Simulation summary

Formula & Space group & Case & measured & Theory & Atomic volume [Å^3/atom] \\
\hline
Li₂O₄PbSi & Pmmm, #47 & - & - & PBE+D3(BJ) & 10.5 \\
C₂NiY & Amm2, #38 & -2% biaxial strain in the (001) plane & - & GGA-PBEsol & 11.5 \\
C15 Mo₂Zr & Fd-3m, #227 & +0.8% biaxial strain in the (001) plane & unstrained Mo2Zr (Fd-3m): volume 18.20 Å³/atom (diffraction) & LDA & 17.6 \\
ordered Ta₀.₅Nb₀.₅O₂ & Cmmm, #65 & at 4 GPa & - & LDA & 11.5 \\